First-principles data

Formula & Symmetry & System & Theory & Remark & Result & observed \\
\hline
TaB2 & P-3m1, trigonal & point defect Ga(Ta), 1-in-18 replacement & DFT (LDA) & doubtful: it includes the strain energy of another functional's geometry & substitution energy 4.12 eV & - \\
AgGa6Sn & P4/mmm, tetragonal & - & DFT-r2SCAN & - & lattice constant a 4.278 Å; lattice constant c 8.330 Å & - \\
CdS & Cm, monoclinic & - & DFT-HSE06 & - & volume 25.6 Å³ per atom & CdS (F-43m): volume = 24.81 Å³/atom (diffraction) \\
Rb14BaAu5Br10 & I4/m, tetragonal & - & DFT-r2SCAN & - & lattice constant a 10.93 Å; lattice constant c 20.78 Å & - \\
Rb4CdP2 & R-3m & Ge substituting for P, 1 in 8 & DFT-r2SCAN & - & net spin moment of the cell 1 μB; largest spin moment on one atom 0.269 μB & - \\
FeCoNi4 & Pmm2, orthorhombic & - & DFT-HSE06 & doubtful: it includes the strain energy of another functional's geometry & formation energy -0.13 eV per atom & - \\
hexagonal Ni3Sn(0001) surface & - & slab thickness = 6.3 Å & DFT-r2SCAN & - & mean distance to the nearest neighbour 2.532 Å; distance between the film's outermost nuclei 4.537 Å; shortest distance between two atoms 2.505 Å & - \\
Rb2MgCl2I2(100) surface & I4/mmm, tetragonal & slab thickness = 12.7 Å & HISS+SOC & - & electron affinity 1.73 eV & - \\
wurtz-stannite Cu2CdSiS4 & - & - & PBEsol+SOC & - & computed widest gap near the Fermi level 1.088 eV; computed gap between filled and empty levels 1.088 eV & band gap = 2.45 eV (wurtz-stannite, 300 K, indirect) \\
Mn2SnF6(11-20) surface & P-31m, trigonal & slab thickness = 5.5 Å & r2SCAN+rVV10 & - & net magnetic moment 1.11 μB per atom & - \\
Ir2Rh & - & (001) film, about 11 Å thick, with Co for the outermost Rh & DFT-r2SCAN & doubtful & work function 5.06 eV & - \\
Lu2Cu2In(100) surface & P4/mbm, tetragonal & slab thickness = 7.2 Å & BEEF-vdW & - & work function 3.53 eV & - \\